DFT results

K2MnBr6 (Fm-3m); DFT-PBE; maximum on-site magnetic moment 2.94 μB; saturation magnetization 0.00 T; energy gain of the FM state over the most stable alternative spin configuration -5.5 meV per magnetic atom
Mn5Be2P (I4/mcm); DFT (r2SCAN); net magnetic moment μ 1.1 μ_B/atom
LiMnGeF7 (P-3); r2SCAN+rVV10; calculated bandgap energy 2.8 eV
LiBa4HgTlF (P4/nmm); DFT (r2SCAN); maximum on-site magnetic moment 0.09 μB; saturation magnetization 0.01 T; magnitude of the spin polarisation of the Fermi-level density of states 12 %; energy gain of the FM state over the most stable alternative spin configuration 8 meV per magnetic atom
CaAl2SiO6 (C2); DFT-PBE; calculated bandgap energy 4.5 eV
NiGeAs (Pmn21); DFT (r2SCAN); calculated bandgap energy 0.0 eV
TmCoNi3B4 (Pmn21); DFT-PBE; formation energy -0.5 eV/atom
ScZrAu2 (Pm); DFT (r2SCAN); calculated bandgap energy 0.0 eV
Th4Pd5Bi (Immm); DFT-PBE; width of the central 80% of the occupied Pd d states 2.13 eV
KFe2S2 (I4/mmm); DFT (LDA); formation energy -0.9 eV/atom
Sr2MnGaO6 (Fm-3m); DFT (r2SCAN); formation energy -2.4 eV/atom
MnInOsO6 (P-421m); DFT (r2SCAN); atomic volume 11 Å³ per atom
KHgAs (P63/mmc); r2SCAN+rVV10; density 6.02 g cm⁻³; E_hull (compound itself excluded from the hull) -40 meV/atom; cohesion energy 2.03 eV/atom; D(E_F) 0.03 per eV per atom
NaBeBN2 (Pbcm); DFT (r2SCAN); formation energy -1.0 eV/atom
CoV2O6 (C2); r2SCAN+U; maximum on-site magnetic moment 2.48 μB; saturation magnetization 0.00 T; energy gain of the FM state over the most stable alternative spin configuration -3 meV per magnetic atom; vs measured: CoV2O6 (C2/m): ordered moment = 4.77 μB (for Co, including a large orbital part, at 4 K, by neutron diffraction, on a powder); CoV2O6 (P-1): saturation moment per atom = 0.3556 μB (single crystal, in a saturating field, magnetisation)
RbFePdF6 (Pmmm); r2SCAN+U; atomic volume 16 Å³ per atom
Rb2Nb3Tc3Te6 (Pm); hybrid DFT (HSE06); calculated bandgap energy 0.1 eV
Na2NiN (P2/c); DFT (r2SCAN); density 3.27 g cm⁻³; E_hull (compound itself excluded from the hull) 97 meV/atom; cohesion energy 2.98 eV/atom
Cs2BeAs2 (C2/c); HSEsol; calculated bandgap energy 1.9 eV
Sc3GaGe (Cmmm); DFT (r2SCAN); net magnetic moment μ 0.0 μ_B/atom
BiIrSe (R3); hybrid DFT (HSE06); calculated E_g^dir 1.55 eV
Cs12Ag6F19 (P21/m); DFT (r2SCAN) (remark: the magnetic order is undecided); maximum on-site magnetic moment 0.50 μB; saturation magnetization 0.01 T
ReCoAl2 (Fm-3m); DFT (r2SCAN); atomic volume 13 Å³ per atom
KPtAu (Imma); DFT (r2SCAN); atomic volume 21 Å³ per atom
Ba2LuBiO6 (I4/m); DFT-PBE; calculated bandgap energy 1.6 eV
P4S6 (P21/m); r2SCAN+rVV10; density 2.23 g cm⁻³; E_hull (compound itself excluded from the hull) 15 meV/atom; cohesion energy 3.46 eV/atom
Sr2Ta3O9 (P4/mmm); DFT (r2SCAN); density 7.56 g cm⁻³; E_hull (compound itself excluded from the hull) 28 meV/atom; cohesion energy 7.03 eV/atom; D(E_F) 0.22 per eV per atom
Ruddlesden-Popper Sr3Mn2O7; r2SCAN+rVV10; formation energy -2.8 eV/atom
ScThTe2 (P63/mmc); DFT (r2SCAN); density 7.69 g cm⁻³; E_hull (compound itself excluded from the hull) 15 meV/atom; cohesion energy 4.91 eV/atom; D(E_F) 0.99 per eV per atom
Ge2SbAsTe5 (P3m1); r2SCAN+D4; net magnetic moment μ 0.0 μ_B/atom
PBrCl8 (Cm); r2SCAN+D4; atomic volume 28 Å³ per atom
K3SbO4 (I-42m); DFT-PBE; net magnetic moment μ 0.0 μ_B/atom